{"formula": "Sc3HfN4", "sg": "Cmmm", "xc": "PET-OMat-S (machine-learned potential)", "volume per atom [Å3/atom]": 11.5}
{"formula": "Rh5CoAl4", "sg": "P4/mmm", "xc": "PET-OMat-S (machine-learned potential)", "remark": "without LO-TO splitting", "ω_max(Γ) [cm^-1]": 391}
{"formula": "trigonal ordered W0.5Mo0.5S0.25Se1.75", "sg": "P3m1, trigonal", "case": "Fe on the W site (FeW) (site 2 of 2), sublattice concentration 1/6", "xc": "r²SCAN+rVV10", "net spin magnetization integrated over the cell [μ_B]": 2, "maximum spin magnetic moment on a single atom [μ_B]": 2.901}
{"formula": "monoclinic ordered GaP0.8Sb0.2", "sg": "Cm, monoclinic", "case": "Sn on the Ga site (SnGa) (site 3 of 5), sublattice concentration 1/15", "xc": "r²SCAN+rVV10", "calculated widest gap in the density of states around EF [eV]": 1.003, "calculated highest occupied to lowest unoccupied eigenvalue gap [eV]": 0.000}
{"formula": "orthorhombic AlIn3NPAs2", "sg": "Pmm2, orthorhombic", "xc": "GAM", "heat of formation [eV per atom]": 0.15}
{"formula": "tetragonal V5Al4", "sg": "I4/mmm, tetragonal", "xc": "r²SCAN+D3(BJ)", "D(E) averaged from about 0.2 eV below to about 0.2 eV above EF [states/eV per atom]": 0.527}
{"formula": "monoclinic BaAgSbSe3", "sg": "P2_1/m, monoclinic", "case": "(010) facet, film thickness 4.2 Å", "xc": "hybrid DFT (HSE06)", "remark": "doubtful: it includes the strain energy of another functional's geometry", "surface energy γ [J m⁻²]": 0.31}
{"formula": "tetragonal ZrRu2Si2", "sg": "I4/mmm, tetragonal", "xc": "DFT (r2SCAN)", "volume per atom [Å3/atom]": 15.5}
{"formula": "As2Se3", "sg": "P-3m1", "case": "sheet, 2 layers", "xc": "HISS", "electron affinity χ [eV]": 4.42}
{"formula": "α-Zn3V2O8", "case": "Cu on the Zn site (Cu_{Zn}) (site 1 of 2), sublattice concentration 1/6", "xc": "DFT (PBEsol)", "remark": "doubtful", "calculated widest gap in the density of states around EF [eV]": 1.462, "experiment": "undoped Zn3V2O8 (Cmce): band gap 2.96 eV (powder, UV-vis absorption edge with integrating sphere)"}
{"formula": "tetragonal BaRhPdSb2", "sg": "P4/nmm, tetragonal", "case": "(100) facet, film thickness 7.0 Å", "xc": "hybrid DFT (HSE06)", "remark": "doubtful: it includes the strain energy of another functional's geometry", "surface energy γ [J m⁻²]": 0.78}
{"formula": "tetragonal Ni5GaAs", "sg": "P4/mmm, tetragonal", "case": "Co on the As site (CoAs), sublattice concentration 1/4", "xc": "DFT (PBEsol)", "D(E) averaged from about 0.4 eV below to about 0.4 eV above EF [states/eV per atom]": 0.877, "near-EF spin polarization [%]": -23.32, "net spin magnetization integrated over the cell [μ_B]": 3.963, "maximum spin magnetic moment on a single atom [μ_B]": 1.979}
{"formula": "hexagonal Ta4InC2As", "sg": "P-6m2, hexagonal", "case": "P on the As site (PAs), sublattice concentration 1/4", "xc": "hybrid DFT (HSE06)", "energy of substitution [eV]": -0.68}
{"formula": "tetragonal Pt3CuAl2", "sg": "P4/mmm, tetragonal", "xc": "MACE-MPA-0 (machine-learned potential)", "volume per atom [Å3/atom]": 14.3}
{"formula": "orthorhombic CaMgZn2Se4", "sg": "Amm2, orthorhombic", "xc": "DFT (PBEsol)", "remark": "doubtful", "harmonic mean of the directional hole effective masses [m_0]": 1.616}
{"formula": "rhombohedral AgGaTe2", "sg": "R3m, rhombohedral", "case": "Sb on the Te site (SbTe) (next to 1 Ag and 3 Ga), sublattice concentration 1/14", "xc": "hybrid DFT (HSE06)", "energy of substitution [eV]": 0.27}
{"formula": "RhPd", "case": "(0001) thin film, t_film ≈ 9 Å, surface ∥ parent {0001}_hex, Ni replacing the outermost Pd", "xc": "rVV10", "net magnetic moment μ [μB per atom]": 0.62}
{"formula": "tetragonal BaMg6Al2", "sg": "P4/mmm, tetragonal", "case": "Sn on the Mg site (SnMg) (12-fold site), sublattice concentration 1/48", "xc": "DFT (r2SCAN)", "D(E) averaged from about 0.4 eV below to about 0.4 eV above EF [states/eV per atom]": 0.401}
{"formula": "Pt3Se4Te2", "case": "Bi on the Pt site (BiPt) (next to 3 Se and 3 Te) in a sheet, sublattice concentration 1/9", "xc": "MS2", "net spin magnetization integrated over the cell [μ_B]": 0.999, "maximum spin magnetic moment on a single atom [μ_B]": 0.097}
{"formula": "Ta6Mo", "sg": "R-3m", "case": "Zr substituting for Ta (next to 3 Mo and 11 Ta), 1 in 24", "xc": "MACE-MPA-0 (machine-learned potential)", "energy of substitution [eV]": 0.46}
{"formula": "tetragonal Cr2CoB2", "sg": "P4/mbm, tetragonal", "xc": "DFT (r2SCAN)", "D(E) averaged from about 0.4 eV below to about 0.4 eV above EF [states/eV per atom]": 0.557, "near-EF spin polarization [%]": 44.16, "maximum spin magnetic moment on a single atom [μ_B]": 1.733}
{"formula": "Mg2Nb2O7", "sg": "C2/m", "case": "(010) surface, 4.4 Å film", "xc": "SevenNet-0 (machine-learned potential)", "surface energy γ [J m⁻²]": 0.77}
{"formula": "orthorhombic GeS2", "sg": "Fdd2, orthorhombic", "case": "Se on the Ge site (SeGe) (site 1 of 2), sublattice concentration 1/12", "xc": "vdW-DF-C09", "remark": "doubtful: it includes the strain energy of another functional's geometry", "energy of substitution [eV]": 2.15}
{"formula": "orthorhombic Sc2Pt4AlSi", "sg": "Amm2, orthorhombic", "xc": "DFT (PBEsol)", "min. optical phonon freq. at Γ (imag. as negative) [cm^-1]": 68.04}